DFT results

[MACE-MPA-0 (machine-learned potential)] CoAgCu₃ in R3m, #160: atomic volume = 13.2 Å^3/atom
[SCAN] gamma-MoC in P-6m2, -0.75% biaxial strain in the (0001) plane: atomic volume = 10.1 Å^3/atom
[GGA-PBEsol] CaAu₄Hg₂ in I4/mmm, #139: atomic volume = 20.3 Å^3/atom
[r²SCAN] Rb₃RhO₄ in I4/mmm, #139: atomic volume = 19.6 Å^3/atom
[r²SCAN] pentaniobium trisilicide in I4/mcm, #140, uniaxial strain ∥ [100]: +3%: atomic volume = 16.4 Å^3/atom; vs experimental value: unstrained Nb5Si3 (I4/mcm): volume = 16.03 Å³/atom (diffraction)
[r²SCAN] In3Ga4BP8 in P3m1: atomic volume = 21.2 Å^3/atom
[PET-OMat-S (machine-learned potential)] Ti₂CrIr₂NiIn₂ in P-4m2, #115: atomic volume = 15.6 Å^3/atom
[r²SCAN] AuGe₄ in Ccce, #68, -1.2% (010) biaxial strain: atomic volume = 18.9 Å^3/atom
[r²SCAN] Ru₄Cu in Immm, #71, +1.2% (001) biaxial strain: atomic volume = 13.5 Å^3/atom
[LDA] Sc2C in P-3m1, at 8 GPa: atomic volume = 15.6 Å^3/atom
[r2SCAN+rVV10] SiBi₄Se₇ in P-3m1, #164: atomic volume = 27.5 Å^3/atom
[PET-OMAD-S (machine-learned potential)] Ta₂W₃Sn in Cmmm, #65: atomic volume = 16.9 Å^3/atom
[MACE-MPA-0+D3(BJ) (machine-learned potential)] mercurous fluoride in I4/mmm, #139: atomic volume = 19.8 Å^3/atom; vs experimental value: volume = 18.25 Å³/atom (diffraction)
[HSE] La₂CdZnSb₂O₂ in P-4m2, #115: atomic volume = 22.3 Å^3/atom
[r²SCAN] In₂BAl₂N₅ in I-4m2, #119: atomic volume = 11.3 Å^3/atom
[r²SCAN] Zn₄S₃Se in P-4m2, #115: atomic volume = 20.2 Å^3/atom
[rev-vdW-DF2] ZrTaSe₄ in P-3m1, #164: atomic volume = 23.3 Å^3/atom
[LDA] cubic Mn₃Ga in Fm-3m, #225, at 3 GPa: atomic volume = 10.9 Å^3/atom
[r²SCAN] Y₂Hg₂In in P4/mbm, #127: atomic volume = 25.5 Å^3/atom
[PET-MAD-S 1.6 (machine-learned potential)] Sr6AlInO2 in Fm-3m, -1.5% biaxial strain in the (001) plane: atomic volume = 27.7 Å^3/atom
[GGA-PBEsol] Pd₅Bi in Cmme, #67: atomic volume = 16.0 Å^3/atom
[SevenNet-l3i5 (machine-learned potential)] MoNb₉ in P4/mmm, #123: atomic volume = 18.1 Å^3/atom
[rVV10] fcc xenon: atomic volume = 53.8 Å^3/atom
[LDA] Heusler Mn2VAl in Fm-3m: atomic volume = 11.5 Å^3/atom